Computed values

1. Co-Fe-Ga compound Co2FeGa (No. 123): TM net moment 1.2 μB per atom [measured: Co2FeGa (Fm-3m): net moment 1.26 μB/atom]
2. Ti5CN4 (No. 187): r2SCAN net moment 0.2 μB per atom
3. Co-Ag-Cu compound Co3Ag2Cu3 (No. 156): HSE12s (remark: doubtful: the cell isn't fully relaxed) net moment 0.8 μB per atom
4. FeSr2O2F2 (No. 139): WC net moment 0.5 μB per atom
5. FeSc3N (Pm-3m): WC (remark: doubtful) net moment 0.2 μB per atom
6. CoPt3O6 (Cmmm), at 2 GPa: AM05+U+SOC (remark: not the ground state) net moment 0.3 μB per atom
7. monoclinic wolframite-type CuWO4 (P2/c), +2% biaxial strain in the (010) plane: HSE06 (remark: not the ground state) net moment 0.2 μB per atom
8. Ru-Ni-Pt compound RuNiPt2 (No. 225), on the lattice of RuNiAl2: LDA (VWN) net moment 0.3 μB per atom
9. beta-titanium(III) bromide (No. 193), at 1 GPa: r2SCAN+rVV10 (remark: doubtful: the k-mesh, or the interpolation on it, may be too coarse) net moment 0.0 μB per atom
10. NiCu2SiSe4 (No. 42): PBEsol net moment 0.0 μB per atom
11. Mn3CuN (manganese copper nitride) (No. 115), on the lattice of Mn3GaN: optB88-vdW net moment 0.0 μB per atom
12. TiBiS2 (titanium bismuth sulfide) (No. 187): r2SCAN+SOC net moment 0.2 μB per atom
13. Zr-V-Al compound Zr2VAl3 (No. 166), +2.4% uniaxial strain along [0001]: r2SCAN net moment 0.2 μB per atom
14. CuSiO3 (copper(II) metasilicate) (No. 51), -3% uniaxial strain along [010]: PBEsol+SOC (remark: not the ground state) net moment 0.2 μB per atom
15. InMn2SbO6 (No. 146), on the lattice of Mg2InSbO6: PBEsol net moment 1.0 μB per atom
16. Zr-Pt-Co-Al compound ZrPtCoAl (No. 216): vdW-DF2 (remark: not the ground state) net moment 0.4 μB per atom
17. CoCrO3 (cobalt chromium oxide) (No. 148): r2SCAN net moment 0.2 μB per atom
18. NiRe2O8 (nickel(II) perrhenate) (No. 164), +1% biaxial strain in the (0001) plane: RS-DDH net moment 0.2 μB per atom
19. Ba2OsBiO6 (barium osmium bismuth oxide) (No. 148), +1.5% uniaxial strain along [1-100], other dimensions held: r2SCAN (remark: not the ground state) net moment 0.3 μB per atom
20. CuAgMnSnSe4 (I-4): PBEsol net moment 0.6 μB per atom
21. WVO4 (tungsten vanadium oxide) (No. 44): PBEsol net moment 0.3 μB per atom
22. Mn-Ru-Au-Al compound MnRuAuAl (No. 216): r2SCAN net moment 1.2 μB per atom
23. Mn-Ir compound MnIr5 (No. 10): LDA net moment 0.3 μB per atom
24. CrRh2Sn (I4/mmm): HSE03 net moment 0.0 μB per atom
25. CoAgInSe3 (cobalt silver indium selenide) (No. 8): HSE06 (remark: not the ground state) net moment 0.5 μB per atom
26. Mg2NiO3 (magnesium nickel oxide) (No. 71), -0.5% uniaxial strain along [100]: r2SCAN+rVV10 net moment 0.0 μB per atom
27. Co-Ni-Mn compound CoNi2Mn (No. 166): HSE06 net moment 1.9 μB per atom
28. 1T-manganese diselenide: BEEF-vdW (remark: doubtful: it relaxed to a cell whose proportions differ from the given one's by over 8%) net moment 1.0 μB per atom [measured: MnSe2 (P-3m1): saturation moment per atom 1.3 μB (monolayer, film, approximate, MBE-grown on GaSe-seeded GaAs)]
29. CoZn3Te4 (cobalt zinc telluride) (No. 111): HISS net moment 0.0 μB per atom
30. MnSi2 (manganese disilicide) (No. 181): r2SCAN net moment 0.3 μB per atom
31. CrGe (chromium monogermanide) (No. 198), +1.5% biaxial strain in the (001) plane: HISS net moment 2.0 μB per atom
32. Rh3NiGa2 (P2/m), on the lattice of Rh3PtGa2: PBEsol net moment 0.1 μB per atom